Computed values

We ran GGA-PBE on CrKP2S7 [C2] and found that its lattice constant a is 8.641 Å, its lattice constant b is 9.791 Å, its lattice constant c is 6.592 Å, its density is 2.265 g/cm³, its mean distance to the nearest neighbour is 2.208 Å and its β of the conventional cell is 97.05 °. In the lab, CrKP2S7 (C2) shows a = 8.515, b = 9.585, c = 6.305 Å (X-ray diffraction, on the paper's own axes).

When CdZn4Se5 [I-4m2] is calculated with GGA-PBE, the lattice constant a is 4.112 Å, the lattice constant c is 29.29 Å, the density is 5.157 g/cm³ and the mean distance to the nearest neighbour is 2.508 Å.

When CrCsS2O8 [P321] is calculated with PBE+U, the lattice constant a is 5.170 Å and the lattice constant c is 8.748 Å.

When Y2InGaSe6 [P-6m2] (at 6 GPa) is calculated with GGA-PBEsol, the lattice constant a is 4.301 Å, the lattice constant c is 15.50 Å, the density is 5.592 g/cm³, the mean distance to the nearest neighbour is 2.575 Å, the shortest distance from Ga to its first shell of neighbours is 2.462 Å and the longest distance from Ga to its first shell of neighbours is 2.483 Å.

When NbHf4 [P-3m1] (external pressure of 1.5 GPa) is calculated with DFT-LDA, the lattice constant a is 3.124 Å, the lattice constant c is 23.73 Å, the density is 13.36 g/cm³, the mean distance to the nearest neighbour is 2.940 Å, the shortest distance from Nb to its first shell of neighbours is 2.673 Å and the longest distance from Nb to its first shell of neighbours is 3.124 Å.

When Zn2STe [P3m1] is calculated with GGA-PBEsol, the lattice constant a is 4.041 Å, the lattice constant c is 19.86 Å, the density is 5.152 g/cm³, the mean distance to the nearest neighbour is 2.411 Å, the shortest distance from S to its first shell of neighbours is 2.302 Å and the longest distance from S to its first shell of neighbours is 2.421 Å.

We ran PBE+D3(BJ) on PbGeCS [P3m1] (-1.5% biaxial strain in the (0001) plane) and found that its lattice constant a is 3.345 Å, its lattice constant c is 8.074 Å, its density is 6.875 g/cm³, its mean distance to the nearest neighbour is 2.282 Å, its shortest distance from Pb to its first shell of neighbours is 2.633 Å and its longest distance from Pb to its first shell of neighbours is 2.633 Å.

When CdZn3O4 [Amm2] (+1.5% biaxial strain in the (001) plane) is calculated with GGA-PBE, the lattice constant a is 3.397 Å, the lattice constant b is 6.849 Å, the lattice constant c is 9.331 Å, the density is 5.700 g/cm³, the mean distance to the nearest neighbour is 2.031 Å and the shortest distance from Zn to its first shell of neighbours is 1.980 Å.

When Pb7S5Te2 [C2/m] (+0.75% [010] uniaxial strain) is calculated with GGA-PBEsol, the lattice constant a is 14.16 Å, the lattice constant b is 4.321 Å, the lattice constant c is 12.82 Å, the density is 7.948 g/cm³, the mean distance to the nearest neighbour is 2.967 Å and the shortest distance from S to its first shell of neighbours is 2.915 Å.

We ran GGA-PBEsol on aluminum sulfide [Cc] (biaxially strained by -4.5% in the (001) plane) and found that its lattice constant a is 10.66 Å, its lattice constant b is 6.117 Å, its lattice constant c is 6.979 Å, its density is 2.530 g/cm³, its mean distance to the nearest neighbour is 2.207 Å and its shortest distance from S to its first shell of neighbours is 2.165 Å. When unstrained Al2S3 (wurtzite) is measured, the density is 2.55 g/cm³.

We ran rVV10 on TlSbSTe [Pmm2] and found that its lattice constant a is 4.363 Å, its lattice constant b is 6.183 Å, its lattice constant c is 13.39 Å, its density is 6.699 g/cm³ and its mean distance to the nearest neighbour is 2.960 Å.

We ran GGA-PBE on ZnNi2O4 [Fd-3m] (spins ferromagnetic) and found that its lattice constant a is 8.281 Å, its density is 5.772 g/cm³ and its mean distance to the nearest neighbour is 1.968 Å.

We ran GGA-PBEsol on Mg4As2Se [P-6m2] and found that its lattice constant a is 4.501 Å, its lattice constant c is 10.80 Å, its density is 2.857 g/cm³ and its mean distance to the nearest neighbour is 2.540 Å.

We ran r2SCAN+D3(BJ) on ordered Sb2S1.5Se1.5 [P21/m] (biaxially strained by +0.5% in the (001) plane) and found that its lattice constant a is 11.41 Å, its lattice constant b is 3.930 Å, its lattice constant c is 11.69 Å, its density is 5.195 g/cm³, its mean distance to the nearest neighbour is 2.563 Å and its shortest distance from Sb to its first shell of neighbours is 2.463 Å.

When NbTi2HfSi8 [Amm2] is calculated with GGA-PBEsol, the lattice constant a is 7.181 Å, the lattice constant b is 3.548 Å, the lattice constant c is 13.73 Å, the density is 5.617 g/cm³, the mean distance to the nearest neighbour is 2.509 Å and the shortest distance from Hf to its first shell of neighbours is 2.653 Å.

We ran GGA-PBE on Pb2CuCdO4 [P4/mmm] (at 6 GPa) and found that its lattice constant a is 3.796 Å, its lattice constant c is 8.820 Å, its density is 8.549 g/cm³, its mean distance to the nearest neighbour is 2.096 Å and its change in volume is -7.638 %.

When Al2Hf3Ba3 [P-4m2] (external pressure of 1.5 GPa) is calculated with GGA-PBEsol, the lattice constant a is 4.811 Å, the lattice constant c is 9.245 Å, the density is 7.770 g/cm³, the mean distance to the nearest neighbour is 3.198 Å, the shortest distance from Hf to its first shell of neighbours is 3.060 Å and the longest distance from Hf to its first shell of neighbours is 3.402 Å.

We ran GGA-PBE on CdZn4SSe4 [R3m] (-1.5% uniaxial strain along [0001]) and found that its lattice constant a is 4.087 Å, its lattice constant c is 49.52 Å, its density is 5.020 g/cm³, its mean distance to the nearest neighbour is 2.453 Å, its shortest distance from S to its first shell of neighbours is 2.343 Å and its longest distance from S to its first shell of neighbours is 2.448 Å.

When Pb2Cs2Cl3Br3 [P4mm] (external pressure of 1 GPa) is calculated with GGA-PBEsol, the lattice constant a is 5.656 Å, the lattice constant c is 11.46 Å, the density is 4.647 g/cm³, the mean distance to the nearest neighbour is 3.003 Å, the shortest distance from Cs to its first shell of neighbours is 3.686 Å and the longest distance from Cs to its first shell of neighbours is 4.032 Å.

When ZnSn2MgO4 [Imm2] (external pressure of 3 GPa) is calculated with r2SCAN+rVV10, the lattice constant a is 5.405 Å, the lattice constant b is 5.511 Å, the lattice constant c is 8.177 Å, the density is 5.333 g/cm³, the mean distance to the nearest neighbour is 2.036 Å and the mean distance from the Mg site to its 4 nearest neighbours is 1.984 Å.

We ran r2SCAN meta-GGA on ordered In0.5Ga0.5As [Aem2] (-0.5% [001] uniaxial strain) and found that its lattice constant a is 8.361 Å, its lattice constant b is 8.339 Å, its lattice constant c is 11.67 Å, its density is 5.460 g/cm³, its mean distance to the nearest neighbour is 2.499 Å and its shortest distance from Ga to its first shell of neighbours is 2.454 Å.

We ran GGA-PBEsol on GaAgCs2Cl6 [P4/mmm] and found that its lattice constant a is 5.054 Å, its lattice constant c is 10.38 Å, its density is 4.110 g/cm³ and its mean distance to the nearest neighbour is 2.657 Å.

When ordered Cd0.5Zn0.5Te [P-4m2] (biaxially strained by -1% in the (001) plane) is calculated with GGA-PBE, the lattice constant a is 4.464 Å, the lattice constant c is 6.518 Å, the density is 5.535 g/cm³, the mean distance to the nearest neighbour is 2.727 Å, the shortest distance from Cd to its first shell of neighbours is 2.842 Å and the longest distance from Cd to its first shell of neighbours is 2.842 Å.

When Sn3CuAu2 [P63/mmc] is calculated with r2SCAN meta-GGA, the lattice constant a is 4.290 Å, the lattice constant c is 16.16 Å, the density is 10.49 g/cm³, the mean distance to the nearest neighbour is 2.699 Å, the shortest distance from Cu to its first shell of neighbours is 2.609 Å and the longest distance from Cu to its first shell of neighbours is 2.751 Å.

We ran GGA-PBE on Ti2NBr [P-6m2] and found that its lattice constant a is 3.084 Å, its lattice constant c is 6.681 Å, its density is 5.724 g/cm³ and its mean distance to the nearest neighbour is 2.326 Å.

When B3 aluminum arsenide (biaxially strained by +2% in the (111) plane) is calculated with GGA-PBE, the lattice constant a is 5.788 Å, the density is 3.492 g/cm³, the mean distance to the nearest neighbour is 2.484 Å, the shortest distance from Al to its first shell of neighbours is 2.484 Å, the longest distance from Al to its first shell of neighbours is 2.514 Å and the strain normal to the (111) plane is -0.933 %. Measurements on unstrained AlAs (zincblende, F-43m) find a = 5.66 Å (291 K) and a density of 3.76 g/cm³.

When Sr2GaSbO6 [I4/m] is calculated with GGA-PBEsol, the lattice constant a is 5.526 Å, the lattice constant c is 8.008 Å, the density is 6.283 g/cm³ and the mean distance to the nearest neighbour is 2.100 Å. Measurements on it find a = 7.88 Å (tetragonal) and a density of 6.22 g/cm³ (tetragonal).

When ordered Ga0.625Al0.375N [P3m1] is calculated with r2SCAN meta-GGA, the lattice constant a is 3.153 Å, the lattice constant c is 20.46 Å, the density is 5.104 g/cm³ and the mean distance to the nearest neighbour is 1.914 Å.

When Cu2CaSrO4 [P4/mmm] (biaxially strained by -2% in the (110) plane) is calculated with GGA-PBEsol, the lattice constant a is 3.838 Å, the lattice constant c is 6.454 Å, the density is 5.569 g/cm³, the mean distance to the nearest neighbour is 2.067 Å, the shortest distance from Sr to its first shell of neighbours is 2.565 Å and the longest distance from Sr to its first shell of neighbours is 2.565 Å.

When SnCrLu [Pnma] is calculated with GGA-PBE, the lattice constant a is 7.339 Å, the lattice constant b is 4.380 Å and the lattice constant c is 8.350 Å.

We ran GGA-PBE on YNi2B2C [I4/mmm] (-1% biaxial strain in the (001) plane) and found that its lattice constant a is 3.509 Å, its lattice constant c is 10.52 Å, its density is 6.153 g/cm³, its mean distance to the nearest neighbour is 1.857 Å, its shortest distance from Y to its first shell of neighbours is 2.481 Å and its longest distance from Y to its first shell of neighbours is 2.481 Å. In experiments on unstrained YNi2B2C (I4/mmm), a = 3.52 Å (approximate).

We ran PBE+U on MnCsAsO4 [Pnma] and found that its lattice constant a is 9.585 Å, its lattice constant b is 5.915 Å and its lattice constant c is 10.40 Å.